Pr$_{2}$Hf$_{2}$O$_{5}$S$_{2}$ (I4/mmm), in the unit cell of Pr$_{2}$Ti$_{2}$O$_{5}$S$_{2}$
functional: DFT (PBEsol)
average nearest-neighbor distance: 2.177 Å
average Hf-site bond length (5 nearest neighbors): 1.970 Å

rock-salt mercury selenide (Fm$\bar{3}$m)
functional: OFR2
formation energy per atom: -0.13 eV/atom
measured: HgSe (sphalerite, F-43m): formation enthalpy -58.6 kJ/mol, or -0.304 eV/atom

NbTiSn$_{2}$Se$_{8}$ (C2/m)
functional: PET-OMat-S (machine-learned potential)
Voigt–Reuss–Hill shear modulus: 17.55 GPa
VRH Young's modulus: 43.88 GPa
VRH Poisson's ratio: 0.250
polycrystalline longitudinal sound velocity: 3.158 km/s
transverse sound velocity v$_{t}$ of the polycrystalline aggregate: 1.822 km/s
Debye temperature from elastic wave velocities: 202.2 K

Pd2Si3Ge (Pn-3m)
functional: MACE-MPA-0 (machine-learned potential)
min. optical phonon freq. at Γ (imag. as negative): -59.02 cm⁻¹

CuMnO2 (P-1), +2% biaxial strain in the (001) plane
functional: r2SCAN meta-GGA
maximum first-shell bond length around manganese: 1.951 Å
strain perpendicular to the (001) plane: -1.004 %

rutile tantalum dioxide (P4$_{2}$/mnm), (110) in-plane biaxial strain of -3.6%
functional: HSE06 hybrid DFT
computed bandgap energy: 0.00 eV
measured: TaO2 (P42/mnm): band gap 0.3 eV (film, spectroscopic ellipsometry)

Sn$_{3}$Ge$_{2}$Si (P3m1), (0001) in-plane biaxial strain of -0.75%
functional: r2SCAN meta-GGA
V/N: 28.1 A^3/atom

ordered Mg$_{0.5}$Hg$_{0.5}$Te (Pmn2$_{1}$)
functional: HSE06 hybrid DFT
computed bandgap energy: 1.31 eV

HfO$_{2}$ (hafnium oxide) (Pmn2$_{1}$), under +1.12% shear between [100] and [010]
functional: DFT (PBEsol)
remark: doubtful
m$_{e}$*: 1.11 m_e

YNiIn (P$\bar{6}$2m), (10$\bar{1}$0) in-plane biaxial strain of +3%
functional: OFR2
DOS within ~0.2 eV of E$_{F}$: 0.803 states/eV per atom

Cd2SiTe4 (I-42m), on the lattice of Hg2SiTe4
functional: DFT (PBEsol)
elastic modulus C$_{33}$: 33.76 GPa
elastic modulus C$_{44}$: 19.44 GPa
VRH Poisson's ratio: 0.300
polycrystalline longitudinal sound velocity: 2.795 km/s
transverse sound velocity v$_{t}$ of the polycrystalline aggregate: 1.494 km/s
Debye temperature from elastic wave velocities: 154.7 K

La$_{2}$Hf$_{2}$O$_{7}$ (lanthanum hafnate) (C2/m)
functional: r2SCAN meta-GGA
bulk elastic modulus: 109 GPa

C$_{10}$H$_{8}$N$_{2}$S$_{2}$ (P2$_{1}$/c)
functional: HSE06+D3
unit-cell edge length a: 8.143 Å
lattice constant b: 6.518 Å
unit-cell parameter c: 9.800 Å
ρ: 1.518 g/cm^3
average nearest-neighbor distance: 1.236 Å
β (conventional cell): 112.1 °

NiCu$_{2}$ (Cmmm)
functional: DFT (PBEsol)
DOS within ~0.2 eV of E$_{F}$: 0.666 states/eV per atom

Ta$_{7}$Ir (Im$\bar{3}$m)
functional: HSE12s
V/N: 17.3 A^3/atom

AuIn$_{2}$ (Pnma), (100) in-plane biaxial strain of +1.6%
functional: PET-OMat-S (machine-learned potential)
V/N: 23.8 A^3/atom
measured: unstrained AuIn2 (Fm-3m): volume 22.91 Å³/atom (diffraction)

Cs2Li2HfS4 (C222)
functional: r2SCAN meta-GGA
formation energy per atom: -1.67 eV/atom

Hf$_{2}$Ir$_{3}$Ni$_{3}$ (Pmmm), (010) in-plane biaxial strain of +0.75%
functional: r2SCAN meta-GGA
maximum first-shell bond length around iridium: 2.739 Å
strain perpendicular to the (010) plane: -0.716 %

1T-tantalum disulfide
functional: DFT (PBEsol)
DOS within ~0.2 eV of E$_{F}$: 0.521 states/eV per atom
Fermi-surface average of v$_{F}$: 5.152 10⁵ m/s

NbMo3Co3 (P-6m2), -1.5% uniaxial strain along [11-20]
functional: HSE06 hybrid DFT
DOS within ~0.2 eV of E$_{F}$: 0.609 states/eV per atom

Sr$_{3}$WO$_{6}$ (tristrontium tungstate) (C2/m)
functional: DFT (PBEsol)
harmonic average of the effective mass of holes over crystal directions: 2.492 m_e

Cu$_{5}$In$_{2}$ (Cccm), in the unit cell of Ag$_{5}$In$_{2}$
functional: r2SCAN+rVV10
remark: doubtful: a control may not isolate what it is meant to, or may not be quite as described
DOS within ~0.4 eV of E$_{F}$: 0.349 states/eV per atom

Zr$_{4}$Nb$_{5}$ (P$\bar{3}$m1)
functional: r2SCAN+SOC
V/N: 20.1 A^3/atom

Ba$_{2}$ZnBi$_{2}$ (Ibam), +2.4% uniaxial strain parallel to [010]
functional: r2SCAN meta-GGA
V/N: 38.6 A^3/atom
measured: unstrained Ba2ZnBi2 (Ibam): volume 36.96 Å³/atom (200 K, diffraction)

ScPd$_{2}$Ga$_{4}$ (R$\bar{3}$m), +1% uniaxial strain parallel to [11$\bar{2}$0]
functional: DFT (PBEsol)
V/N: 16.4 A^3/atom

CsK$_{2}$TlCl$_{4}$ (P2/m), +1.5% biaxial strain parallel to (010), zero out-of-plane strain
functional: HSE06 hybrid DFT
computed bandgap energy: 4.94 eV

Hf$_{4}$SnSe$_{6}$Te$_{4}$ (P3m1)
functional: SG4
DOS within ~0.4 eV of E$_{F}$: 0.226 states/eV per atom

YCr2Si2 (I4/mmm), +2% biaxial strain in the (001) plane
functional: LDA (VWN)
DOS within ~0.2 eV of E$_{F}$: 0.489 states/eV per atom
maximum atom-resolved spin moment: 1.695 Bohr magnetons

Mg$_{4}$SSe$_{2}$Te (C2)
functional: HSE06 hybrid DFT
V/N: 26.9 A^3/atom

CaLa$_{2}$Zn$_{6}$ (P6/mmm)
functional: r2SCAN meta-GGA
computed bandgap energy: 0.00 eV

BaAs3 (C2/m)
functional: AM05
computed bandgap energy: 0.00 eV

LiAg$_{3}$ (Pm$\bar{3}$m)
functional: r2SCAN meta-GGA
Fermi-surface average of v$_{F}$: 10.20 10⁵ m/s
Voigt–Reuss–Hill shear modulus: 26.19 GPa
VRH Young's modulus: 70.49 GPa
elastic modulus C$_{11}$: 95.60 GPa
elastic modulus C$_{12}$: 66.55 GPa
elastic modulus C$_{44}$: 38.84 GPa